DFT results

formula, symmetry, system, lab value, theory, remark, electron effective mass m* [m₀]
CsNa3F4, Pm-3m, -, -, DFT-PBEsol, -, 0.53
zinc-blende cadmium telluride, "F-43m, #216", at 1 GPa, CdTe (F-43m) at ambient pressure: electron mass 0.11 m_e (298 K), PW91, -, 0.06
BaAlGeH, P3m1, -2% biaxial strain in the (0001) plane, -, DFT-r2SCAN, -, 0.52
rock-salt CsF, Fm-3m, at 2 GPa, -, DFT (LDA), -, 1.01
C4 Si3 Ti1, "P3m1, #156", -, -, DFT (LDA), -, 1.00
chalcopyrite silver gallium telluride, -, -, -, PBEsol+D3(BJ), -, 0.04
ZnO, F-43m, at 6 GPa, ZnO (P63mc) at ambient pressure: electron mass 0.3 m_e, DFT-r2SCAN, -, 0.18
ScInN2, R3m, -, -, DFT (LDA), -, 0.21
C2 Si1 Zr1, "R3m, #160", +2.25% uniaxial strain along [0001], -, DFT-PBE, -, 0.49
rock-salt LiBr, Fm-3m, -, -, DFT-PBEsol, -, 0.34
As1 Co1 Ti1, "F-43m, #216", on the lattice of TiCoSb, -, DFT-r2SCAN, -, 2.92
3C-silicon carbide, -, at 3 GPa, "SiC (3C, F-43m) at ambient pressure: electron mass 0.32 m_e (conductivity)", DFT (LDA), -, 0.29
Al1 B2 N3, "I-4m2, #119", -, -, DFT-PBEsol, -, 0.43
sodium indate, "P63/mmc, #194", on the lattice of CuInO2, -, DFT-PBEsol, -, 0.26
As2 Ca1 Mg2, "P-3m1, #164", -, -, WC, -, 0.37
nitratine (sodium nitrate), -, at 5 GPa, -, DFT (LDA), -, 2.72
Al1 As1 B1 N1, "R3m, #160", -, -, SCAN, -, 0.35
fluorite cadmium fluoride, -, "+2.4% biaxial strain in the (001) plane, other dimensions held", unstrained CdF2 (Fm-3m): electron mass 0.4 m_e, DFT-PBEsol, -, 0.37
K2PdBr4, P4/mmm, -, -, DFT-PBEsol, -, 0.74
B1 Ga1 N1 P1, "P3m1, #156", -1.5% biaxial strain in the (0001) plane, -, DFT-r2SCAN, -, 0.24
C2 Pt1 Rb2, "P-3m1, #164", -, -, DFT-PBEsol, -, 0.27
rock-salt CaSe, Fm-3m, +2.25% uniaxial strain along [001], -, GLLB-SC, doubtful, 0.40
cesium bismuthide, "Fm-3m, #225", -, -, GLLB-SC, -, 0.20
MgHgS2, P-4m2, -, -, PBE+D3, -, 0.16